First-principles data

[DFT-PBEsol] NbGe₂ (I4/mmm, no. 139), started as Immm (remark: doubtful: it includes the strain energy of another functional's geometry): heat of formation = -0.36 eV/atom [lab value: NbGe2 (hexagonal, P6222): formation enthalpy = -87.1 kJ/mol, or -0.301 eV/atom (298 K, derived from disproportionation temperature and thermodynamic data)]
[MACE-MPA-0 (machine-learned potential)] LuGaAl₂O₆ (R3, no. 146): bulk modulus B0 = 182 GPa
[DFT-PBEsol] anatase-type SnO2 (I41/amd): average volume per atom = 13.8 Å^3/atom [lab value: SnO2 (P42/mnm): volume = 11.92 Å³/atom (diffraction)]
[DFT-PBEsol] HfW₂S₃Se₃, freestanding sheet, +1.5% biaxial strain in its plane (remark: doubtful): valence band maximum below the vacuum level = 5.70 eV
[DFT-PBEsol] Li₂PdGa (F4̄3m, no. 216): average DOS within approximately ±0.2 eV of the Fermi level = 0.359 states/eV per atom, mean carrier speed at the Fermi energy = 8.588 10⁵ m/s
[PET-OMat-S (machine-learned potential)] NbW₂Mo (Pmmm, no. 47), +2.25% shear strain between [100] and [001]: E_strain = 2.096 meV atom⁻¹, shear stress σs = 1.850 GPa
[DFT (LDA)] PtS2 (P-3m1): bulk modulus B0 = 88 GPa
[DFT-PBE] CdS (P63mc), at 1 GPa: average volume per atom = 25.7 Å^3/atom [lab value: CdS (F-43m) at ambient pressure: volume = 24.81 Å³/atom (diffraction)]
[DFT-PBE] Al₂SnO₅ (Pnma, no. 62): theoretical min. direct gap = 2.653 eV
[DFT-PBE] zinc-blende GaAs (F-43m): average volume per atom = 23.8 Å^3/atom [lab value: volume = 22.59 Å³/atom (diffraction)]
[DFT-PBEsol] Sr₃HfTiO₇ (I4mm, no. 107), +2.4% uniaxial strain along [100]: theoretical min. direct gap = 2.072 eV
[DFT-PBEsol] BaPbZr2O6 (I-42m): average volume per atom = 14.2 Å^3/atom
[DFT-PBEsol] FeB-type TiSi (Pnma, no. 62), at 2.5 GPa: a = 6.412 angstrom, cell parameter along the b axis = 3.606 angstrom, unit cell dimension c = 4.941 angstrom, ρ = 4.416 g/cm^3, mean nearest-neighbour distance = 2.456 angstrom, shortest Si–neighbor distance in the first coordination shell = 2.380 angstrom [lab value: TiSi (FeB type, Pnma) at ambient pressure: density = 4.34 g/cm³; TiSi (Pnma): a = 6.55, b = 3.64, c = 4.99 Å (published cell of synthetic TiSi, on the paper's own axes)]
[DFT-PBEsol] CoCuAl₂ (P4/mmm, no. 123): average volume per atom = 12.1 Å^3/atom
[PET-OMat-S (machine-learned potential)] YVO₃ (P6₃/mmc, no. 194): average volume per atom = 13.1 Å^3/atom [lab value: YVO3 (Pnma): volume = 11.14 Å³/atom (diffraction)]
[DFT-PBEsol] Ti₃V₂N₅ (Immm, no. 71), -1.5% uniaxial strain along [100]: average DOS within approximately ±0.2 eV of the Fermi level = 0.603 states/eV per atom, E_strain = 2.775 meV atom⁻¹, uniaxial stress (tension positive) = -6.488 GPa
[optB88-vdW] ordered AlSe₀.₅S₀.₅ (R3m, no. 160): average volume per atom = 24.1 Å^3/atom
[DFT (LDA)] Co₃Pt₂Ni₃ (P4mm, no. 99): maximum spin magnetic moment on a single atom = 1.755 μB
[DFT (LDA)] W₄GaSe₈ (F4̄3m, no. 216) (remark: doubtful: the average over energy may be far from the value at the Fermi level itself, and can even change the other way): average DOS within approximately ±0.4 eV of the Fermi level = 0.391 states/eV per atom
[PBE+D3(BJ)] ZrSSe (P-3m1): elastic stiffness constant C44 = 13.57 GPa
[DFT-r2SCAN] W₃Al (Pm3̄n, no. 223): average volume per atom = 15.4 Å^3/atom
[DFT-PBEsol] Al₂ScInN₄ (P2/m, no. 10): average volume per atom = 10.1 Å^3/atom
[DFT-PBEsol] Sn₂CGe (P4̄m2, no. 115), at 4 GPa: ΔV/V = -4.447 %
[PBE+U] SrCr₂F₈ (C2/m, no. 12): average volume per atom = 11.8 Å^3/atom
[revPBE] CoNiGeSi (P2₁/m, no. 11), -2% biaxial strain in the (010) plane: average DOS within approximately ±0.2 eV of the Fermi level = 0.396 states/eV per atom, E_strain = 3.616 meV atom⁻¹, half-trace of the in-plane stress tensor (compression negative) = -1.933 GPa
[DFT-PBEsol] MoRu (P6̄m2, no. 187), at 2.5 GPa: average DOS within approximately ±0.2 eV of the Fermi level = 0.883 states/eV per atom, mean carrier speed at the Fermi energy = 5.159 10⁵ m/s
[MACE-MPA-0 (machine-learned potential)] Pb₂CGe (P3m1, no. 156): elastic stiffness constant C44 = 18.30 GPa
[DFT (LDA)] In₂AlAs₃ (I4̄m2, no. 119): theoretical min. direct gap = 0.317 eV
[DFT (LDA)] InPS₂Te₂ (C2, no. 5), -3% biaxial strain in the (001) plane (remark: doubtful: the gap is so narrow that the bands may be inverted): harmonic mean of the directional hole effective masses = 0.651 m₀
[DFT-PBEsol] Mg₂ZnO₃ (P3̄m1, no. 164), -1% biaxial strain in the (11-20) plane: lowest Γ-point phonon frequency excluding acoustic modes (imaginary reported as negative) = 144.4 1/cm, average high-frequency dielectric constant = 3.693
[WC] Ge₃N₄ (I4̄3d, no. 220): theoretical min. direct gap = 1.885 eV
[MACE-MPA-0 (machine-learned potential)] CdV₂O₆ (Fm3̄m, no. 225), at 5 GPa: average volume per atom = 11.5 Å^3/atom [lab value: CdV2O6 (C2/m) at ambient pressure: volume = 12.01 Å³/atom (diffraction)]